Simulation summary

crystal & symmetry & system & theory & remark & result & observed \\
\hline
Al24Ga7N32Sc & Cm & - & r2SCANh & - & calculated bandgap energy 5.00 eV & - \\
zircon (O4SiZr) & - & - & derived from HSE06, and from the study of self-trapping (r2SCAN, with the carrier's self-interaction removed), with any spin-orbit correction & - & calculated band gap (including any spin-orbit correction) minus the self-trapped electron level depth 5.14 eV & - \\
Ga2MgN4Si & I-42m & - & HSE06 & - & calculated smallest direct gap 4.38 eV; mass density 4.71 g/cc; energy relative to the most stable decomposition products 30 meV atom⁻¹ & - \\
O10SnTi4 & P-1 & gap: HSE06, wavelength: 589, thickness: 500 & an independent-particle absorption spectrum (r2SCAN+rVV10, shifted to HSE06's gap) & - & calculated absorption onset offset E_onset − E_g 0.54 eV; index of refraction at 589 nm 2.42; birefringence Δn at 589 nm 0.196 & - \\
CuLiO & I4/mmm & - & HSE06 & - & calculated smallest direct gap 3.07 eV; mass density 4.19 g/cc; energy relative to the most stable decomposition products -17 meV atom⁻¹ & - \\
CoGeSc2Si & C2/m & - & r2SCAN & the magnetic order is undecided & magnetic moment 0.00 μ_B/atom & - \\
AlPaPt2 & P63/mmc & - & r2SCAN & - & mass density 14.23 g/cc; energy relative to the most stable decomposition products -28 meV atom⁻¹; cohesive energy E_c 6.45 eV per atom; density of states at the Fermi energy 0.67 per eV per atom & - \\
chalcopyrite AgGaSe2 & - & (110) surface & r2SCAN+rVV10 & - & E_surf 0.47 J/m² & - \\
CuFNbO3 & P-1 & - & r2SCANh & - & atomic volume 12.4 A^3/atom & volume = 12.44 Å³/atom (diffraction) \\
Co2GeSc & Fm-3m & - & r2SCAN & - & calculated bandgap energy 0.00 eV & - \\
C2CoEr & Amm2 & (211) surface, non-spin-polarized & r2SCAN & - & E_surf 1.99 J/m² & - \\
Bi2Se4Sn & R-3m & - & G0W0 with spin-orbit coupling & - & calculated bandgap energy 0.29 eV & - \\
BiMoO4 & P21/c & - & r2SCAN & - & ΔH_f -1.79 eV per atom & - \\
AgGaSeTe & I212121 & - & r2SCAN+rVV10 & - & magnetic moment 0.00 μ_B/atom & - \\
O4TiZn2 & P4322 & (001) surface & r2SCAN+rVV10 & - & E_surf 1.28 J/m² & - \\
NiCuGa4 & I4/mcm & - & r2SCAN & - & magnetic moment 0.00 μ_B/atom & - \\